Compound; Space group; Case; measured; Theory; Remark; Result
SrLu2O4; Fddd; substitutional Ba on the Sr site (Ba_Sr), substituted fraction x = 1/4; -; DFT-HSE06; -; "computed max. energy gap near EF 4.708 eV; computed energy gap between occupied and unoccupied states 4.708 eV"
Mn4SnO8; C2/m; -; -; DFT (LDA); not the ground state; "computed max. energy gap near EF 0.582 eV; computed energy gap between occupied and unoccupied states 0.582 eV"
ordered inverse spinel Mg2TiO4; -; -; -; LC-ωPBE; -; "computed max. energy gap near EF 10.64 eV; computed energy gap between occupied and unoccupied states 10.64 eV"
ordered PbSe0.75Te0.25; I4/mmm; neutral H interstitial (H_i), 40-site supercell; -; vdW-DF-cx; -; "computed max. energy gap near EF 0.259 eV; computed energy gap between occupied and unoccupied states 0.000 eV"
In2GaAl2As5; I-4m2; substitutional Zn on the Al site (Zn_Al), substituted fraction x = 1/6; -; r²SCAN+D3(BJ)-ATM; -; "computed max. energy gap near EF 0.984 eV; computed energy gap between occupied and unoccupied states 0.000 eV"
Cu2InBSe4; I-4; Cl substituting for Se, 1 in 20; -; BEEF-vdW; -; "computed max. energy gap near EF 0.315 eV; computed energy gap between occupied and unoccupied states 0.000 eV"
MgGeP2; I-42d; -; MgGeP2 (sphalerite, F-43m): band gap = 2.0 eV; GW (G0W0 from HSE06); -; "computed max. energy gap near EF 2.013 eV; computed energy gap between occupied and unoccupied states 2.013 eV"
Cs3ClBr2; P-3m1; neutral Br on the Cl site (Br_Cl), 24-site supercell; -; RS-DDH; -; "computed max. energy gap near EF 7.410 eV; computed energy gap between occupied and unoccupied states 7.410 eV"
BiTaO4; Pnc2; substitutional Sn on the Bi site (Sn_Bi), substituted fraction x = 1/4; undoped BiTaO4 (P-1): band gap = 2.77 eV (powder, UV-visible diffuse reflectance); DFT-HSE06; -; "computed max. energy gap near EF 1.665 eV; computed energy gap between occupied and unoccupied states 1.057 eV; net μ_spin per cell 1 μB; highest spin moment of any atom 0.217 μB"
Sn2Ge2STe3; R3m; -; -; DD-PBE0; -; "computed max. energy gap near EF 0.546 eV; computed energy gap between occupied and unoccupied states 0.546 eV"
Sr2SnO4; Cmce; substitutional Hf on the Sn site (Hf_Sn), substituted fraction x = 1/4; undoped Sr2SnO4 (Cmce): optical gap = 4.6 eV (roughly, at an unstated temperature, by optical absorption); DFT-HSE06; -; "computed max. energy gap near EF 5.047 eV; computed energy gap between occupied and unoccupied states 5.047 eV"
RbAgPtF6; P312; -; -; DFT-r2SCAN; -; "computed max. energy gap near EF 2.442 eV; computed energy gap between occupied and unoccupied states 2.442 eV"
Na2SiTeO6; R3; substitutional vanadium on the Te site, substituted fraction x = 1/4; -; DD-r²SCANH; -; "computed max. energy gap near EF 3.093 eV; computed energy gap between occupied and unoccupied states 2.536 eV; net μ_spin per cell 1 μB; highest spin moment of any atom 0.333 μB"
W3MoSe2Te6; P3m1; -; -; RS-DDH; -; "computed max. energy gap near EF 0.717 eV; computed energy gap between occupied and unoccupied states 0.717 eV"
CuBS2; I-42d; substitutional Mo on the Cu site (Mo_Cu), substituted fraction x = 1/10; undoped CuBS2 (I-42d): band gap = 3.61 eV (powder, UV-Vis diffuse reflectance); DFT-HSE06; -; "computed max. energy gap near EF 0.748 eV; computed energy gap between occupied and unoccupied states 0.732 eV; net μ_spin per cell 1 μB; highest spin moment of any atom 0.578 μB"
B2NP; Pmc2_1; -; -; DFT (LDA); -; "computed max. energy gap near EF 0.990 eV; computed energy gap between occupied and unoccupied states 0.990 eV"
Mg2AgGaTe4; I-42m; -; -; DFT-HSE06; -; "computed max. energy gap near EF 2.119 eV; computed energy gap between occupied and unoccupied states 2.119 eV"
W3S4Te2; Cm; substitutional Mo on the W site (Mo_W) (next to 5 S and 1 Te), substituted fraction x = 1/9; -; optB88-vdW; -; "computed max. energy gap near EF 0.816 eV; computed energy gap between occupied and unoccupied states 0.816 eV"
Sr2Sc2O5; C2/m; -; -; AM05; -; "computed max. energy gap near EF 3.736 eV; computed energy gap between occupied and unoccupied states 3.736 eV"
PdGeSe3; C2/m; substitutional Si on the Ge site (Si_Ge), substituted fraction x = 1/6; -; PBEsol0; -; "computed max. energy gap near EF 2.263 eV; computed energy gap between occupied and unoccupied states 2.263 eV"
CuBC4N4; P-43m; substitutional Cr on the Cu site (Cr_Cu), substituted fraction x = 1/4; -; BLYP+U; -; "computed max. energy gap near EF 2.075 eV; computed energy gap between occupied and unoccupied states 2.075 eV"
HZn2BO4; P21; neutral O vacancy (site 4 of 4), 32-atom cell; undoped HZn2BO4 (P21): band gap = 5.33 eV (powder, 295 K, diffuse reflectance); DD-r²SCANH; -; "computed max. energy gap near EF 6.201 eV; computed energy gap between occupied and unoccupied states 6.201 eV"
double perovskite Ca3TeO6; -; substitutional Pb on the Ca site (Pb_Ca) (6-fold site), substituted fraction x = 1/12; -; HISS; -; "computed max. energy gap near EF 5.189 eV; computed energy gap between occupied and unoccupied states 5.189 eV"
BeAl2Te4; I-4; neutral Xe interstitial (Xe_i), 35-site supercell; -; EV93; -; "computed max. energy gap near EF 1.009 eV; computed energy gap between occupied and unoccupied states 1.009 eV"